| Compound | Space group | System | Method | Remark | Result | experiment |
|---|---|---|---|---|---|---|
| Ba2ZrTiO6 | Fm-3m | Ti(Zr)^0 defect, periodic cell with 40 atoms | HSE06 | - | computed widest gap near the Fermi level 3.968 eV; computed gap between filled and empty levels 3.968 eV | undoped Ba2ZrTiO6 (alloy, Pm-3m): band gap = 3.3 eV (diffuse reflectance) |
| SnGeSe4 | C2/m | 2D sheet, 2 monolayers | LDA | - | electron affinity 5.81 eV | - |
| LuN | Fm-3m | - | PET-OMat-S+D3(BJ) (machine-learned potential) | - | volume 13.1 Å³/atom | volume = 13.53 Å³/atom (diffraction) |
| NiSb2 | Pnnm | (010) surface, 15.9 Å film | SevenNet-l3i5 (machine-learned potential) | - | surface energy 0.63 J/m2 | - |
| Ge3TiO8 | C2/m | Bi(Ge) defect (site 1 of 2), dopant: Bi, 16.7% | MS2 | - | computed widest gap near the Fermi level 0.737 eV; computed gap between filled and empty levels 0.000 eV | - |
| ZrW2 | Fd-3m | V substituting for W, 1 in 16 | r2SCAN | - | density of states within about 0.4 eV of the Fermi level 0.494 states/eV per atom | - |
| B2CTe | R3m | - | LDA | doubtful: it includes the strain energy of another functional's geometry | formation energy 0.76 eV/atom | - |
| Ta2TiC3 | I4/mmm | (110) face, 8.8 Å thick film | r2SCAN | doubtful | work function 3.56 eV | - |
| W2C | P-31m | F substituting for C (site 1 of 2), 1 in 9 | SCAN | doubtful: it includes the strain energy of another functional's geometry | substitution energy 2.75 eV | - |
| Ce2O3 | - | thin film exposing the (0001) face, ca. 12 Å thick, outermost oxygen exchanged for sulfur | PBEsol | - | spin polarisation near the Fermi level 72.08 %; largest spin moment on one atom 0.855 μB | - |
| AgCu2Sn | Pmmn | (100) surface, 6.6 Å film | PW91 | - | computed band gap 0.00 eV | - |
| Ag2CuSn | P21/m | (010) surface, 4.6 Å film | PBEsol | - | mean distance to the nearest neighbour 2.704 Å; distance between the film's outermost nuclei 2.446 Å; shortest distance between two atoms 2.606 Å | - |